compound & symmetry & method & result & experimental value \\
\hline
Cd4As2Br3 & Pa-3 & vdW-DF-cx & volume 27.8 Å³/atom & volume = 27.95 Å³/atom (150 K, diffraction) \\
NaBa$_2$Cu$_3$S$_5$ (sodium barium copper sulfide) & C2/m & revPBE+D3 & energy of formation -1.06 eV/atom & - \\
calcite-type FeBO3 & R-3c & optB86b-vdW & lattice constant a 4.640 Å; lattice constant c 14.416 Å & a = 4.628, c = 14.488 Å (calcite type, 298 K, X-ray powder diffraction) \\
NiSO$_4$·H$_2$O & C2/c & BEEF-vdW & energy of formation -1.08 eV/atom & - \\
CaB$_4$O$_7$ & P2$_1$/c & r2SCANh & theoretical least direct gap 7.32 eV & - \\
X2 phase Y$_2$SiO$_5$ & - & revPBE & electronic permittivity 3.45 & electronic permittivity = 3.11 (least principal value, infrared generalized ellipsometry) \\
B11 AgZr & P4/nmm & revTPSS & volume 19.5 Å³/atom & volume = 19.85 Å³/atom (diffraction) \\
Na$_2$Ti$_3$O$_7$ (sodium titanium oxide) & P2$_1$/m & PBE+D3 & highest phonon at Γ with LO-TO splitting 935 cm⁻¹ & - \\